NdCuO2 (R-3m) / r2SCAN meta-GGA / atomic volume: 17.2 Å^3/atom; vs experimental value: volume = 16.99 Å³/atom (diffraction)
In$_3$La$_4$Te (Pm-3m, No. 221) / r2SCAN meta-GGA / atomic volume: 35.7 Å^3/atom
NaSnF3 (Pnma) / r2SCAN meta-GGA / atomic volume: 15.5 Å^3/atom
LiNbO3-type ZnSnO3 (R3c) / r2SCAN meta-GGA / atomic volume: 11.2 Å^3/atom
cubic cesium strontium bromide (Pm-3m, No. 221) / r2SCAN+rVV10 / atomic volume: 41.3 Å^3/atom
ZnCuAs (F-43m, No. 216) / DFT (PBE) / atomic volume: 16.6 Å^3/atom
Ca$_4$NaHO$_4$ (I4/m, No. 87) / r2SCAN+rVV10 / atomic volume: 13.8 Å^3/atom
alpha-ZrNI (Pmmn) / r2SCAN+rVV10 / atomic volume: 24.3 Å^3/atom
AgTe (Fm-3m, No. 225) / r2SCAN meta-GGA / atomic volume: 24.7 Å^3/atom; vs experimental value: AgTe (Pnma): volume = 25.74 Å³/atom (diffraction)
NbCo2Ni (Ama2) / r2SCAN meta-GGA / atomic volume: 12.1 Å^3/atom
pyrochlore Lu2Ti2O7 (Fd-3m) / r2SCAN meta-GGA / atomic volume: 11.4 Å^3/atom
Al$_9$HfTb$_2$ (P4/mmm, No. 123) / r2SCAN meta-GGA / atomic volume: 18.3 Å^3/atom
Cu$_5$Ca (P6/mmm, No. 191) / r2SCAN meta-GGA / atomic volume: 14.7 Å^3/atom
Ti$_3$Ge (P-62m, No. 189) / r2SCAN meta-GGA / atomic volume: 16.8 Å^3/atom
NaAs4O6Br (P6/mmm) / r2SCAN+rVV10 / atomic volume: 17.1 Å^3/atom; vs experimental value: NaAs4O6Br (Pnma): volume = 16.65 Å³/atom (diffraction)
Ac$_2$GdLaO$_6$ (C2/m, No. 12) / r2SCAN meta-GGA / atomic volume: 16.9 Å^3/atom
ZrP2S7 (Fddd) / r2SCAN+rVV10 / atomic volume: 23.9 Å^3/atom
LaNiBi (P63/mmc) / r2SCAN+rVV10 / atomic volume: 24.6 Å^3/atom
K2VO2(PO4) (P21212) / r2SCAN meta-GGA / atomic volume: 15.6 Å^3/atom; vs experimental value: K2VO2(PO4) (P21/c): volume = 16.20 Å³/atom (296 K, diffraction)
beta-NiZrH (Cmcm, No. 63) / r2SCAN meta-GGA / atomic volume: 11.4 Å^3/atom; vs experimental value: volume = 11.76 Å³/atom (diffraction)
LiCsO (P4/nmm, No. 129) / HSE06+D3 / atomic volume: 16.4 Å^3/atom
EuScS2 (R-3m) / r2SCAN meta-GGA / atomic volume: 20.9 Å^3/atom
AlTi$_2$N (P6$_3$/mmc, No. 194) / r2SCAN meta-GGA / atomic volume: 13.1 Å^3/atom
BiSbBr$_6$ (R3, No. 146) / optB86b-vdW / atomic volume: 34.3 Å^3/atom